DFT (PBE) run on CuPt-ordered InAlP2 (R3m), (11-20) surface, 8.0 Å film finished: calculated smallest direct gap = 1.774 eV; vs experimental value: In0.5Al0.5P (zincblende random alloy, F-43m): smallest direct gap = 2.6 eV (film, low-temperature optical absorption)
DFT (PBEsol) run on ordered Sn0.25Ge0.75 (Fmm2, no. 42) finished: bulk modulus = 54 GPa
HSE06+D3(BJ) run on AlBN2 (Pmc21, no. 26), Hg_Al, 25% Hg-doped finished: calculated widest gap near the Fermi level = 2.793 eV, calculated gap between filled and empty levels = 0.000 eV, net spin moment of the cell = 1 μB, largest spin moment on one atom = 0.266 μB
DFT (PBEsol) run on CuAl2-type Zr2Rh finished: volume = 19.2 Å³/atom
optB88-vdW run on TaMoS2Se2 (P-6m2), Nb substituting for Ta, 1 in 4 finished: substitution energy = 0.04 eV
DFT (PBE) run on Y2TaNbO8 (C2), neutral O interstitial, 24-atom cell finished: largest shift of a host atom = 0.859 Å
DFT (PBE) run on PtNiGeSi (Pmn21, no. 31) finished: volume = 14.7 Å³/atom
SevenNet-l3i5 (machine-learned potential) run on Au (Im-3m) finished: elastic constant C11 = 113.7 GPa, elastic constant C12 = 128.0 GPa, elastic constant C44 = 33.59 GPa
DFT (PBEsol) run on MoW3Pt6Au6 (I4mm, no. 107) (remark: doubtful: it includes the strain energy of another functional's geometry) finished: energy of formation = 0.33 eV/atom
PET-MAD-S 1.6 (machine-learned potential) run on Na8Tl2ClF7Br2 (Pm, no. 6) finished: elastic Debye temperature = 239.5 K
rSCAN run on ordered Hf0.5Zr0.5N (P-6m2, no. 187) finished: density of states within about 0.4 eV of the Fermi level = 0.259 states/eV per atom
DFT (PBEsol) run on PdSe (P63/mmc) finished: lattice constant a = 3.822 Å, lattice constant c = 5.639 Å, density = 8.629 g/cm³, mean distance to the nearest neighbour = 2.619 Å, mean distance from Se to its 6 nearest neighbours = 2.619 Å; vs experimental value: PdSe (P42/m): density = 7.8 g/cm³
MACE-MPA-0 (machine-learned potential) run on AlAg3 (Pm-3m) finished: shear modulus (Hill average) = 25.80 GPa, Young's modulus (Hill average) = 70.06 GPa, energy of mixing from Al and Ag in the Fm-3m structure = -47.97 meV/atom, Poisson's ratio (Hill average) = 0.358, longitudinal speed of sound in a polycrystal = 3.708 km/s, transverse speed of sound in a polycrystal = 1.746 km/s
SevenNet-0 (machine-learned potential) run on ScInSi2O7 (C2, no. 5) finished: volume = 12.1 Å³/atom
DFT-LDA run on SrMg2N2 (P-3m1, no. 164), (11-20) face, t_film = 3.6 Å finished: ionization energy = 3.41 eV
DFT (PBEsol) run on monoclinic HfO2, (001) face, t_film = 5.2 Å finished: surface energy = 1.46 J/m2